Computed values

DFT (LDA) predicts that anatase-type zirconium(IV) oxide has a V/N of 13.9 Å3/atom. Measurements on ZrO2 (P21/c) find a volume of 11.72 Å³/atom (diffraction).
DFT-PBEsol gives sodium ferrite in C2/m, No. 12 (biaxially strained by +2% in the (001) plane) a cell length a of 5.436 Å, a c-axis length of 5.548 Å, a ρ of 4.306 g cm⁻³ and a lattice strain Δd/d0 of the (001) planes of -1.188 %. Experimentally, unstrained NaFeO2 (phase not stated) has a density of 4.05 g/cm³.
rev-vdW-DF2 gives TaMoSe4 in P-6m2, No. 187 a density of states within about 0.2 eV of the Fermi energy of 0.431 states/eV per atom.
DFT-PBE gives CoNiGeSi in P21 (+2.4% uniaxial strain along [010]) a density of states within about 0.2 eV of the Fermi energy of 0.489 states/eV per atom, an energy relative to the unstrained structure of 3.108 meV per atom and a uniaxial stress (tension positive) of 3.334 GPa.
HSE06@PBE gives K2Zn3P2Br2 in Ima2, No. 46 a calculated minimum vertical band gap of 3.048 eV.
GFN1-xTB (tight binding) gives VN in P63/mmc (-2% biaxial strain in the (0001) plane) an energy relative to the unstrained structure of 2.135 meV per atom and a mean biaxial stress (tension positive) of -4.635 GPa.
PBE+U predicts that GdErSe3 in Pnma, No. 62 has a cell length a of 11.16 Å, a cell parameter along the b axis of 4.014 Å and a c-axis length of 11.16 Å.
SevenNet-0+D3(BJ) (machine-learned potential) gives PbTaSbO6 in F-43m, No. 216 (remark: without LO-TO splitting) a highest phonon wavenumber at q = 0 (without LO–TO splitting) of 882 cm^-1.
PET-OMat-S (machine-learned potential) gives YSc4InN6 in P4mm, No. 99 a minimum optical phonon frequency ω_min at the Γ point (imaginary modes negative) of 93.32 cm^-1.
DFT-PBEsol predicts that lithium indate in I41/amd, No. 141 (biaxially strained by -2.4% in the (001) plane) has a hole conductivity effective mass (directional harmonic mean) of 0.928 m_0, an energy relative to the unstrained structure of 9.195 meV per atom and a mean biaxial stress (tension positive) of -5.518 GPa.
rVV10 predicts that Ge2Sc2Te5 in P-3m1 (+2.4% biaxial strain in the (0001) plane) (remark: without LO-TO splitting) has a highest phonon wavenumber at q = 0 (without LO–TO splitting) of 213 cm^-1.
GLLB-SC gives ordered Ga0.75Al0.25N in Pm, No. 6 a me* of 0.23 m_0.